Simulation summary

[r²SCAN] HfScN₂ (R3̄m): mean atomic volume = 11 Å^3/atom
[r2SCAN+U] Ti₄CaO₈ (P1̄): mean atomic volume = 13 Å^3/atom
[r²SCAN] Nb₀.₇₅V₀.₂₅B₂ (P6/mmm), statistically disordered mixed crystal: mean atomic volume = 9 Å^3/atom
[r²SCAN] Mg₀.₅₀₈Ca₀.₄₉₂O (Fm3̄m), statistically disordered mixed crystal: mean atomic volume = 12 Å^3/atom
[r2SCAN+U] Co₂V₂O₁₁Se₂ (P2₁/m): mean atomic volume = 13 Å^3/atom; vs measured: volume 13.02 Å³/atom (292 K, diffraction)
[r²SCAN] sphalerite (zinc sulfide): mean atomic volume = 20 Å^3/atom; vs measured: volume 19.78 Å³/atom (diffraction)
[r2SCAN+U] In₀.₅Fe₁.₅O₃ (R3̄c), statistically disordered mixed crystal: mean atomic volume = 11 Å^3/atom
[r²SCAN] sodium gallium hydride (Cmcm): mean atomic volume = 13 Å^3/atom; vs measured: volume 13.32 Å³/atom (diffraction)
[r²SCAN] Bi3SbO7 (P-1): mean atomic volume = 15 Å^3/atom; vs measured: volume 14.88 Å³/atom (diffraction)
[r²SCAN] MgY₂Ge₂ (P4/mbm): mean atomic volume = 22 Å^3/atom
[r2SCAN+rVV10] MoTe₀.₇₃₃S₁.₂₆₇ (P6₃/mmc), statistically disordered mixed crystal: mean atomic volume = 21 Å^3/atom
[r²SCAN] InScO3 (Ia-3), random alloy: mean atomic volume = 13 Å^3/atom
[r²SCAN] Mn₀.₂₅Cr₀.₇₅Au₄ (I4/m), statistically disordered mixed crystal: mean atomic volume = 17 Å^3/atom
[r2SCAN+U+rVV10] LiMnI4 (P2/m): mean atomic volume = 32 Å^3/atom
[r2SCAN+rVV10] VInTe₂O₈ (P2₁/c): mean atomic volume = 14 Å^3/atom; vs measured: volume 14.09 Å³/atom (200 K, diffraction)
[r2SCAN+U+rVV10] MnAg₂Cl₆ (R3̄): mean atomic volume = 22 Å^3/atom